First-principles data

1. Ba₂Zn₂As₂O [P6̄m2]: r²SCAN atomic volume 23 Å3/atom
2. CaInSe2 [P4/nmm]: GGA-PBEsol atomic volume 25 Å3/atom
3. ZrNBr [R-3m]: r2SCAN+D4 atomic volume 19 Å3/atom [observed: ZrNBr (Pmmn): volume 21.37 Å³/atom (diffraction)]
4. SrPd [Fm3̄m]: r²SCAN atomic volume 29 Å3/atom
5. BiCl₃ [P3̄]: r2SCAN+D4 atomic volume 27 Å3/atom [observed: BiCl3 (Pna21): volume 27.58 Å³/atom (diffraction)]
6. WReAl [I4mm]: r²SCAN atomic volume 15 Å3/atom
7. TaOsGe [Pnma]: r²SCAN atomic volume 15 Å3/atom
8. PbGeS₂ [P2₁/m]: rev-vdW-DF2 atomic volume 24 Å3/atom